YNi2B2C (I4/mmm), (100) surface, 7.1 Å film by GGA-PBE -> surface energy 2.14 J/m²
WHf3Se8 (No. 25), point defect Bi_Se (site 4 of 4), 1 out of 16 by rVV10 -> density of states within about 0.4 eV of the Fermi level 0.537 states/eV per atom
HfNb2Zr3C3N3 (No. 157), (10-10) face, 4.8 Å thick by r²SCAN -> work function 3.52 eV
PdNiBiSb (No. 156), (11-20) face, 8.3 Å thick by GGA-PBE -> mean distance to the nearest neighbour 2.599 Å, distance between the film's outermost nuclei 6.425 Å, shortest distance between two atoms 2.518 Å
SnSiO4 (Cc) by SevenNet-l3i5 (machine-learned potential) -> shear modulus (Hill average) 10.89 GPa, Young's modulus (Hill average) 27.39 GPa, highest zone-centre vibration of the computed cell 1086 cm⁻¹, Poisson's ratio (Hill average) 0.258, longitudinal speed of sound in a polycrystal 3.542 km/s, transverse speed of sound in a polycrystal 2.023 km/s
Si2N2O (disilicon dinitride oxide) (No. 36), (010) face, 8.3 Å thick by HSE -> electron affinity 3.16 eV
2H-WTe2 (P63/mmc), P substituting for Te, 25% P by rev-vdW-DF2 -> theoretical gap between filled and empty levels 0.000 eV
beta-quartz germanium dioxide (No. 180) by GGA-PBEsol -> volume 16.5 Å³ per atom [expt.: GeO2 (P42/mnm): volume 9.20 Å³/atom (diffraction)]
WMo2Si6 (No. 21) by MACE-MPA-0 (machine-learned potential) -> shear modulus (Hill average) 182.1 GPa, Young's modulus (Hill average) 449.6 GPa, Poisson's ratio (Hill average) 0.235, longitudinal speed of sound in a polycrystal 8.385 km/s, transverse speed of sound in a polycrystal 4.936 km/s, elastic Debye temperature 685.0 K
TiVC2 (No. 123), (110) face, 8.4 Å thick by r²SCAN -> work function 4.08 eV
Hf4ZrS10, point defect As_S (site 3 of 3) in a sheet, x_As = 5% by HSE (remark: doubtful: the cells may be in different spin or electronic states, so their differences needn't come from the stated change) -> work function 6.31 eV
W4Mo, (100) film, about 13 Å thick ({211} on the underlying cubic axes), with Ru for the outermost W by GGA-PBE -> work function 4.60 eV
VCrCSi (No. 160) by LDA -> density of states within about 0.4 eV of the Fermi level 1.073 states/eV per atom, spin polarisation near the Fermi level -2.01 %, largest spin moment on one atom 0.433 μB
CsKAgGaF6 (No. 216) by WC -> formation energy -2.39 eV per atom
scheelite-type hafnium germanate, (001) face, 10.6 Å thick by HSE06@PBE -> theoretical band gap 5.35 eV
W3MoS4Te2Se2 (Pm) by rev-vdW-DF2 (remark: doubtful) -> mean electron effective mass 0.53 electron masses
L10 MnGa (No. 123), (110) face, 3.8 Å thick by CHGNet 0.3.0 (machine-learned potential) -> surface energy 0.80 J/m²
Li4Cl3Br (C2/m), (010) surface, 3.6 Å film by r²SCAN -> electron affinity 1.40 eV
Mg3STe2 (No. 156), (11-20) face, 4.4 Å thick by HSE06@PBE -> theoretical band gap 3.44 eV
beta-LiAsSe2, (010) face, 10.8 Å thick by GGA-PBEsol -> surface energy 0.18 J/m²
MgZn2S3 (No. 156), point defect Te_S (site 5 of 6), 1 out of 24 by GGA-PBE -> theoretical widest gap near the Fermi level 1.853 eV, theoretical gap between filled and empty levels 1.853 eV
Bi3SbSe2Te4 (Cm) by GGA-PBEsol -> theoretical widest gap near the Fermi level 0.478 eV, theoretical gap between filled and empty levels 0.478 eV
VSnSe4 (C2/m), sheet, 1 layer by r2SCAN+rVV10 -> density of states within about 0.2 eV of the Fermi level 0.395 states/eV per atom, largest spin moment on one atom 1.364 μB
Rb3Ge3Br2ClI6 (No. 8) by HSE06@PBE -> theoretical band gap 0.97 eV
NbWSi4 (C2/m), (100) surface, 16.0 Å film by LDA -> density of states within about 0.2 eV of the Fermi level 0.443 states/eV per atom
Hf2CN (No. 123) by r²SCAN -> density of states within about 0.4 eV of the Fermi level 0.209 states/eV per atom
4H-zinc selenide, (10-10) face, 3.5 Å thick by r²SCAN -> electron affinity 3.35 eV [expt.: ZnSe (F-43m): electron affinity 4.09 eV (approximate value)]
ScInO3 (No. 148) by r²SCAN -> theoretical widest gap near the Fermi level 3.606 eV, theoretical gap between filled and empty levels 3.606 eV
Ge5Si (No. 156), (11-20) face, 6.0 Å layer with hydrogen surface passivation by GGA-PBE -> ionization potential 4.67 eV
GaBi (gallium bismuthide) (No. 129), (100) face, 9.3 Å thick by MS2 -> density of states within about 0.2 eV of the Fermi level 0.410 states/eV per atom
CdI2-type hafnium diselenide, 2D sheet, 3-layer by HSE06@PBE -> electron affinity 4.66 eV
layered lithium cobalt oxide (No. 166), neutral point defect Li_i, 28-atom cell, μ_i = μ_i(pure element) by WC (remark: doubtful: it includes the strain energy of another functional's geometry) -> formation energy 1.51 eV